Computed values

compound, symmetry, measured, functional, result
Hf2CN, R-3m, -, MACE-MPA-0 (machine-learned potential), volume 12.0 Å³ per atom
hexagonal Li3P, P63/mmc, "density 1.43 g/cm³ (hexagonal), a = 4.254 Å (293 K, powder X-ray diffraction)", PBE, density 1.470 g/cm³; mean distance to the nearest neighbour 2.475 Å; lattice constant a 4.228 Å; lattice constant c 7.555 Å; mean distance from the P site to its 11 nearest neighbours 2.622 Å